DFT results

Q: What does GGA-PBEsol give for Fe2Co (Fd-3m) (on the lattice of Fe2Pd)?
A: The net spin moment is 2.0 μB/atom.

Task: estimate the r²SCAN result for Li3TaO4 (I-42m).
Answer: ΔEf -2.6 eV atom⁻¹

Task: estimate the rSCAN result for K3TeH (Pm-3m) (remark: doubtful: it includes the strain energy of another functional's geometry).
Answer: ΔEf -0.8 eV atom⁻¹

Task: estimate the LAK result for Fr2RbBiH3F3 (Fmm2) (remark: doubtful: it includes the strain energy of another functional's geometry).
Answer: Fr2RbBiF6–Fr2RbBiH6 mixing energy (Fm-3m endmembers as reference) 4.681 meV/atom

Task: estimate the HSE result for GdCo2IrPt2 (Imma) (remark: doubtful: the cell isn't fully relaxed).
Answer: density of states within about 0.4 eV of the Fermi energy 0.373 states/eV per atom, degree of spin polarisation around EF -15.14 %, largest single-site spin moment (m_max) 6.987 μ_B and GdIr3Pt2–GdCo3Pt2 mixing energy (P6/mmm endmembers as reference) -5.145 meV/atom

Q: What does r²SCAN give for BeAg2SnTe4 (I-42m) (remark: doubtful: two programs disagree under PBEsol)?
A: The c-axis component of the lattice thermal conductivity tensor at 300 K is 1.630 W m⁻¹ K⁻¹.

Q: What does HSE give for TaIrPdNi (I-4m2)?
A: The calculated energy band gap is 0.0 eV.

Task: estimate the TPSS result for 2H β-CuCNS.
Answer: calculated energy band gap 2.1 eV
In experiments on it, the band gap is 3.6 eV.

Task: estimate the HSE result for CdHg2Be2Te5 (R3m).
Answer: calculated Eg^dir 0.893 eV

Q: What does r2SCAN+D3(BJ) give for NbVPt8 (Cmmm)?
A: The average volume per atom is 15 A^3/atom.

Q: What does optB86b-vdW give for HfGaAl (Imma)?
A: The ΔEf is -0.4 eV atom⁻¹.

Q: What does r2SCAN+SOC give for InSnF5 (Immm) (+1.5% biaxial strain in the (001) plane, other dimensions held)?
A: The energy relative to the unstrained structure is 2.796 meV/atom and the average in-plane stress (tensile positive) is 1.386 GPa.

Q: What does PBEsol+DMFT give for L12 Fe3Ga (Pm-3m) (-1% biaxial strain in the (001) plane)?
A: The calculated energy band gap is 0.0 eV.

Q: What does HSE give for Mo3Ru (Immm) (on the lattice of Nb3Ru)?
A: The calculated energy band gap is 0.0 eV.
In experiments on unstrained Mo3Ru (A15, Pm-3n), the band gap is 0 eV (a metal, no gap).

Task: estimate the revTPSS result for TiNbWAl (P4mm) (at 7.5 GPa).
Answer: density of states within about 0.2 eV of the Fermi energy 0.541 states/eV per atom and average Fermi velocity 2.945 10⁵ m/s

Task: estimate the rSCAN result for B2 VRu (Pm-3m) (-1% biaxial strain in the (111) plane).
Answer: calculated energy band gap 0.0 eV
Measurements on unstrained VRu (CsCl type, Pm-3m) find a band gap of 0 eV (a metal, no gap).

Q: What does PBEsol+D3(BJ) give for α-nitrogen (N) (at 1.5 GPa)?
A: The average volume per atom is 17 A^3/atom.

Q: What does rev-vdW-DF2 give for Mo2TaSi3 (Amm2)?
A: The density of states within about 0.2 eV of the Fermi energy is 0.525 states/eV per atom.

Task: estimate the WC result for delafossite LaCuO2 (R-3m).
Answer: average volume per atom 18 A^3/atom
In the lab, it shows a volume of 18.10 Å³/atom (diffraction).

Q: What does Stillinger-Weber (force field) give for zincblende ZnSe (F-43m) (at 1 GPa)?
A: The average volume per atom is 22 A^3/atom.
Experiment gives ZnSe (F-43m) at ambient pressure a volume of 22.55 Å³/atom (diffraction).

Q: What does GGA-PBEsol give for gahnite (ZnAl2O4) (-2.25% uniaxial strain along [111])?
A: The energy relative to the unstrained structure is 5.117 meV/atom and the axial stress under uniaxial loading (tensile positive) is -7.652 GPa.

Q: What does rVV10 give for Hf2S2SeTe (P3m1) (on the lattice of Ti2S2SeTe)?
A: The lowest zone-center optical phonon frequency (negative if imaginary) is 32.14 cm⁻¹.

Q: What does N12 give for GaNbO4 (F-43m)?
A: The lowest zone-center optical phonon frequency (negative if imaginary) is 38.36 cm⁻¹, the mean high-frequency relative permittivity is 2.359, the n_avg (long-wavelength limit, mean over directions) is 1.536 and the Δn (ne − no) is 0.000.

Task: estimate the r²SCAN result for MgPtCu2 (P4/mmm).
Answer: ab-plane ρ × λ 11.96 10⁻¹⁶ Ω m² and ρ0λ along c 19.34 10⁻¹⁶ Ω m²